DFT results

LiZnN (F-43m) by CHGNet 0.3.0 (machine-learned potential) (remark: without LO-TO splitting) → ω_max(Γ) 357 cm^-1
monoclinic VCrSi2 (No. 4) by vdW-DF (remark: without LO-TO splitting) → ω_max(Γ) 457 cm^-1
trigonal InGa2BSb4 (No. 156) by DFT (PBE) (remark: without LO-TO splitting) → ω_max(Γ) 506 cm^-1
rhombohedral SrMgS2 (No. 166) by MACE-MPA-0 (machine-learned potential) (remark: without LO-TO splitting) → ω_max(Γ) 270 cm^-1
orthorhombic Sc4GaN5 (No. 71) by SevenNet-0 (machine-learned potential) (remark: without LO-TO splitting) → ω_max(Γ) 667 cm^-1
tetragonal TiTaMo2 (No. 123) by DFT (PBE) (remark: without LO-TO splitting) → ω_max(Γ) 272 cm^-1
ZrNb4C2N3 (R3m) by PET-MAD-S 1.6 (machine-learned potential) (remark: without LO-TO splitting) → ω_max(Γ) 613 cm^-1
K3Sb (P63/mmc) by CHGNet 0.3.0+D3(BJ) (machine-learned potential) (remark: without LO-TO splitting) → ω_max(Γ) 124 cm^-1
Mo3Co (Cmmm) by SevenNet-l3i5 (machine-learned potential) (remark: without LO-TO splitting) → ω_max(Γ) 213 cm^-1
Si by CHGNet 0.3.0 (machine-learned potential) (remark: without LO-TO splitting) → ω_max(Γ) 382 cm^-1; vs experiment: highest zone-centre phonon = 521 cm⁻¹ (at room temperature, by Raman spectroscopy)
trigonal Hf2NbO6 (No. 164) by MACE-MPA-0 (machine-learned potential) (remark: without LO-TO splitting) → ω_max(Γ) 595 cm^-1
tetragonal HfZrN2 (No. 123) by DFT (PBE) (remark: without LO-TO splitting) → ω_max(Γ) 501 cm^-1
rhombohedral InAlO3 (No. 160), -2.25% (10-10) biaxial strain by DFT (PBE) (remark: without LO-TO splitting) → ω_max(Γ) 665 cm^-1
Sn2GeSiO8 (Pmmm) by rigid-ion Morse (force field) (remark: without LO-TO splitting) → ω_max(Γ) 964 cm^-1
Cd2STe (P3m1) by r2SCAN meta-GGA (remark: without LO-TO splitting) → ω_max(Γ) 255 cm^-1
hexagonal Co2PtNiP2 (No. 189) by SevenNet-l3i5 (machine-learned potential) (remark: without LO-TO splitting) → ω_max(Γ) 470 cm^-1
rhombohedral Cd2AsCl (No. 160) by PET-OMat-S+D3(BJ) (machine-learned potential) (remark: without LO-TO splitting) → ω_max(Γ) 214 cm^-1
ferroelectric orthorhombic HfO2 by DFT (PBE) (remark: without LO-TO splitting) → ω_max(Γ) 720 cm^-1; vs experiment: HfO2 (P21/c): highest zone-centre phonon = 773 cm⁻¹ (Raman scattering)
rhombohedral SnPbSeTe (No. 160) by rVV10 (remark: without LO-TO splitting) → ω_max(Γ) 120 cm^-1
VSe2, atomically thin sheet, strained +1% along both in-plane axes by DFT (PBEsol) (remark: without LO-TO splitting) → ω_max(Γ) 345 cm^-1
LiNbO3-type MgSiO3, under uniaxial strain of -1.6% in the [1-100] direction by MACE-MPA-0 (machine-learned potential) (remark: without LO-TO splitting) → ω_max(Γ) 832 cm^-1; vs experiment: unstrained MgSiO3 (R-3): highest zone-centre phonon = 802 cm⁻¹ (powder, 293 K, Raman spectroscopy)
orthorhombic Hg2ZnTe3 (No. 44) by r2SCAN meta-GGA (remark: without LO-TO splitting) → ω_max(Γ) 170 cm^-1
trigonal Hf2ZrSe6 (No. 162) by DFT-LDA (remark: without LO-TO splitting) → ω_max(Γ) 235 cm^-1
orthorhombic Co3Cu (No. 47) by MACE-MPA-0 (machine-learned potential) (remark: without LO-TO splitting) → ω_max(Γ) 242 cm^-1